Simulation summary

When ZrSiO4 (I41/amd) is measured, the C44 is 113.6 GPa (zircon), the Poisson's ratio is 0.25 (zircon, 298 K), the longitudinal speed of sound is 8.935 km/s (zircon, single crystal, 298 K, Hill average from single-crystal elastic constants, ultrasonic pulse), the transverse speed of sound is 4.828 km/s (zircon, single crystal, 298 K, Hill average from single-crystal elastic constants, ultrasonic pulse) and the Debye temperature is 725 K (zircon, from elastic constants). When ZrSiO4 (I41/amd) is calculated with hybrid DFT (HSE06), the C44 is 111.1 GPa, the VRH Poisson's ratio is 0.296, the polycrystalline longitudinal sound velocity is 8.941 km s⁻¹, the S-wave velocity of the polycrystalline material is 4.812 km s⁻¹ and the elastic-constant Debye temperature T_D is 721.6 K.
When HfSb2Sr (No. 166) is calculated with PET-OMat-S (machine-learned potential), the C44 is 43.08 GPa, the VRH Poisson's ratio is 0.283, the polycrystalline longitudinal sound velocity is 3.538 km s⁻¹, the S-wave velocity of the polycrystalline material is 1.948 km s⁻¹ and the elastic-constant Debye temperature T_D is 207.4 K.
When ordered Cd0.4Hg0.4Zn0.2Te (No. 119) is calculated with DFT-PBEsol, the C44 is 21.59 GPa, the VRH Poisson's ratio is 0.340, the polycrystalline longitudinal sound velocity is 3.083 km s⁻¹, the S-wave velocity of the polycrystalline material is 1.516 km s⁻¹ and the elastic-constant Debye temperature T_D is 158.1 K.
We ran EAM (force field) on Ni2AuCu (P4mm) and found that its C44 is 66.26 GPa, its VRH Poisson's ratio is 0.359, its polycrystalline longitudinal sound velocity is 3.715 km s⁻¹, its S-wave velocity of the polycrystalline material is 1.740 km s⁻¹ and its elastic-constant Debye temperature T_D is 249.3 K.
We ran PET-OMat-S (machine-learned potential) on FeIO6Sr (No. 149) (remark: not the ground state) and found that its C44 is 37.79 GPa, its VRH Poisson's ratio is 0.292, its polycrystalline longitudinal sound velocity is 5.538 km s⁻¹, its S-wave velocity of the polycrystalline material is 3.003 km s⁻¹ and its elastic-constant Debye temperature T_D is 410.4 K.
We ran SevenNet-l3i5 (machine-learned potential) on ordered Sc2Al0.25In0.75Se (No. 166) and found that its C44 is 54.73 GPa, its highest zone-center phonon frequency of the computed cell is 268.8 cm^-1, its VRH Poisson's ratio is 0.332, its polycrystalline longitudinal sound velocity is 4.923 km s⁻¹, its S-wave velocity of the polycrystalline material is 2.469 km s⁻¹ and its elastic-constant Debye temperature T_D is 294.7 K.
We ran CHGNet 0.3.0 (machine-learned potential) on PdFeOTe (P4/nmm) (remark: doubtful: it relaxed to a cell whose proportions differ from the given one's by over 8%) and found that its C44 is 7.91 GPa and its VRH Poisson's ratio is 0.401.
We ran PET-OMat-S (machine-learned potential) on Cr9Mo4 (No. 166) and found that its C44 is 52.35 GPa, its highest zone-center phonon frequency of the computed cell is 385.1 cm^-1, its VRH Poisson's ratio is 0.375, its polycrystalline longitudinal sound velocity is 6.059 km s⁻¹, its S-wave velocity of the polycrystalline material is 2.710 km s⁻¹ and its elastic-constant Debye temperature T_D is 386.9 K.
We ran PET-OMat-S (machine-learned potential) on BaPtZn (No. 194) and found that its C44 is 19.30 GPa, its VRH Poisson's ratio is 0.360, its polycrystalline longitudinal sound velocity is 2.933 km s⁻¹, its S-wave velocity of the polycrystalline material is 1.371 km s⁻¹ and its elastic-constant Debye temperature T_D is 153.3 K.
When N7Nb5Ta2 (No. 187) is calculated with MACE-MPA-0 (machine-learned potential), the C44 is 129.4 GPa and the VRH Poisson's ratio is 0.312.
When Li3AcP2 (P-3m1) is calculated with HISS, the C44 is 44.57 GPa, the VRH Poisson's ratio is 0.196, the polycrystalline longitudinal sound velocity is 5.093 km s⁻¹, the S-wave velocity of the polycrystalline material is 3.133 km s⁻¹ and the elastic-constant Debye temperature T_D is 386.4 K.
Measurements on PbTiO3 (P4mm) find a C44 of 69 GPa (tetragonal), a Poisson's ratio of 0.2 (tetragonal perovskite) and a Debye temperature of 337 K (polycrystal, calorimetric, specific heat). We ran WC on tetragonal PbTiO3 (P4mm) (remark: doubtful: it relaxed to a cell whose proportions differ from the given one's by over 8%) and found that its C44 is 62.26 GPa, its VRH Poisson's ratio is 0.261, its polycrystalline longitudinal sound velocity is 4.847 km s⁻¹, its S-wave velocity of the polycrystalline material is 2.755 km s⁻¹ and its elastic-constant Debye temperature T_D is 393.6 K.
When Co4Ga (No. 87) is calculated with MACE-MPA-0 (machine-learned potential), the C44 is 112.0 GPa, the highest zone-center phonon frequency of the computed cell is 210.2 cm^-1, the VRH Poisson's ratio is 0.321, the polycrystalline longitudinal sound velocity is 5.468 km s⁻¹, the S-wave velocity of the polycrystalline material is 2.810 km s⁻¹ and the elastic-constant Debye temperature T_D is 415.6 K.
When Pd2P (Fm-3m) is calculated with DFT-PBEsol, the C44 is 47.08 GPa, the VRH Poisson's ratio is 0.396, the polycrystalline longitudinal sound velocity is 5.135 km s⁻¹, the S-wave velocity of the polycrystalline material is 2.131 km s⁻¹ and the elastic-constant Debye temperature T_D is 291.1 K.
We ran PET-OMat-S (machine-learned potential) on TaW2Co12 (I4/m) and found that its C44 is 148.6 GPa, its highest zone-center phonon frequency of the computed cell is 255.2 cm^-1, its mixing energy relative to TaCo4 and WCo4 in the I4/m structure is -0.653 meV atom⁻¹, its VRH Poisson's ratio is 0.286, its polycrystalline longitudinal sound velocity is 5.333 km s⁻¹ and its S-wave velocity of the polycrystalline material is 2.918 km s⁻¹.
When AlSe2Tl (No. 140) is calculated with PBEsol+D3, the C44 is 18.45 GPa, the VRH Poisson's ratio is 0.275, the polycrystalline longitudinal sound velocity is 3.132 km s⁻¹, the S-wave velocity of the polycrystalline material is 1.744 km s⁻¹ and the elastic-constant Debye temperature T_D is 197.6 K.
We ran MACE-MPA-0 (machine-learned potential) on Co3Cu2 (No. 166) and found that its C44 is 69.41 GPa, its VRH Poisson's ratio is 0.295, its polycrystalline longitudinal sound velocity is 5.695 km s⁻¹, its S-wave velocity of the polycrystalline material is 3.070 km s⁻¹ and its elastic-constant Debye temperature T_D is 454.1 K.
We ran EAM (force field) on Co2Cu3Ni2 (No. 166) and found that its C44 is 53.74 GPa, its VRH Poisson's ratio is 0.311, its polycrystalline longitudinal sound velocity is 5.141 km s⁻¹, its S-wave velocity of the polycrystalline material is 2.694 km s⁻¹ and its elastic-constant Debye temperature T_D is 399.1 K.
We ran PET-OMAD-S (machine-learned potential) on InZr2 (No. 194) and found that its C44 is 40.10 GPa, its VRH Poisson's ratio is 0.305, its polycrystalline longitudinal sound velocity is 4.599 km s⁻¹, its S-wave velocity of the polycrystalline material is 2.436 km s⁻¹ and its elastic-constant Debye temperature T_D is 291.1 K.
We ran EAM (force field) on Au4Pd4Pt (No. 139) and found that its C44 is 56.15 GPa, its highest zone-center phonon frequency of the computed cell is 166.3 cm^-1, its VRH Poisson's ratio is 0.398, its polycrystalline longitudinal sound velocity is 3.712 km s⁻¹, its S-wave velocity of the polycrystalline material is 1.530 km s⁻¹ and its elastic-constant Debye temperature T_D is 205.8 K.
We ran MACE-MPA-0 (machine-learned potential) on Pb2SSe2Sn (No. 164) and found that its C44 is 33.14 GPa, its VRH Poisson's ratio is 0.301, its polycrystalline longitudinal sound velocity is 3.251 km s⁻¹, its S-wave velocity of the polycrystalline material is 1.736 km s⁻¹ and its elastic-constant Debye temperature T_D is 189.2 K.
We ran PET-MAD-S 1.6 (machine-learned potential) on Zr4PtAg (P4/mmm) and found that its C44 is 62.87 GPa, its VRH Poisson's ratio is 0.332, its polycrystalline longitudinal sound velocity is 4.174 km s⁻¹, its S-wave velocity of the polycrystalline material is 2.092 km s⁻¹ and its elastic-constant Debye temperature T_D is 254.2 K.
We ran PET-OMat-S (machine-learned potential) on BiCuSr (No. 160) and found that its C44 is 14.26 GPa, its VRH Poisson's ratio is 0.265, its polycrystalline longitudinal sound velocity is 2.986 km s⁻¹, its S-wave velocity of the polycrystalline material is 1.687 km s⁻¹ and its elastic-constant Debye temperature T_D is 182.0 K.
When IrO4Ti (No. 109) is calculated with MACE-MPA-0 (machine-learned potential), the C44 is 76.84 GPa, the highest zone-center phonon frequency of the computed cell is 734.8 cm^-1, the VRH Poisson's ratio is 0.363, the polycrystalline longitudinal sound velocity is 6.287 km s⁻¹, the S-wave velocity of the polycrystalline material is 2.912 km s⁻¹ and the elastic-constant Debye temperature T_D is 439.2 K.
When CsRb2Ag3As2 (R-3m) is calculated with hybrid DFT (HSE06), the C44 is 11.71 GPa, the VRH Poisson's ratio is 0.302, the polycrystalline longitudinal sound velocity is 2.578 km s⁻¹, the S-wave velocity of the polycrystalline material is 1.372 km s⁻¹ and the elastic-constant Debye temperature T_D is 143.9 K.
When As4Ga2MgSn (No. 121) is calculated with hybrid DFT (HSE06), the C44 is 43.73 GPa, the VRH Poisson's ratio is 0.269, the polycrystalline longitudinal sound velocity is 4.737 km s⁻¹, the S-wave velocity of the polycrystalline material is 2.663 km s⁻¹ and the elastic-constant Debye temperature T_D is 301.2 K.
When BaGeP2 (No. 122) is calculated with MACE-MPA-0 (machine-learned potential), the C44 is 15.68 GPa, the VRH Poisson's ratio is 0.330, the polycrystalline longitudinal sound velocity is 4.271 km s⁻¹, the S-wave velocity of the polycrystalline material is 2.152 km s⁻¹ and the elastic-constant Debye temperature T_D is 240.7 K.
In the lab, F2Mg (P42/mnm) shows a C44 of 55.2 GPa (single crystal, 298 K, ultrasonic pulse), a Poisson's ratio of 0.27, a longitudinal speed of sound of 7.41 km/s (rutile, polycrystal, 298 K, ultrasonic pulse), a transverse speed of sound of 4.164 km/s (rutile, polycrystal, 298 K, ultrasonic pulse) and a Debye temperature of 535 K (tetragonal, single crystal). When tetragonal F2Mg is calculated with DFT-PBEsol, the C44 is 51.80 GPa, the VRH Poisson's ratio is 0.280, the polycrystalline longitudinal sound velocity is 7.261 km s⁻¹, the S-wave velocity of the polycrystalline material is 4.015 km s⁻¹ and the elastic-constant Debye temperature T_D is 599.1 K.
When Al2C4NbTi5 (No. 164) is calculated with MACE-MPA-0 (machine-learned potential), the C44 is 91.30 GPa and the VRH Poisson's ratio is 0.213.
We ran PET-OMAD-S (machine-learned potential) on IrCu8 (I4/mmm) and found that its C44 is 85.48 GPa, its VRH Poisson's ratio is 0.358, its polycrystalline longitudinal sound velocity is 4.660 km s⁻¹, its S-wave velocity of the polycrystalline material is 2.193 km s⁻¹ and its elastic-constant Debye temperature T_D is 323.8 K.
We ran hybrid DFT (HSE06) on AlS3Si (No. 162) and found that its C44 is 39.63 GPa, its VRH Poisson's ratio is 0.234, its polycrystalline longitudinal sound velocity is 7.273 km s⁻¹, its S-wave velocity of the polycrystalline material is 4.284 km s⁻¹ and its elastic-constant Debye temperature T_D is 527.7 K.
We ran PET-MAD-S 1.6 (machine-learned potential) on Ba4SSe3 (R-3m) and found that its C44 is 30.85 GPa, its VRH Poisson's ratio is 0.247, its polycrystalline longitudinal sound velocity is 3.938 km s⁻¹, its S-wave velocity of the polycrystalline material is 2.283 km s⁻¹ and its elastic-constant Debye temperature T_D is 229.2 K.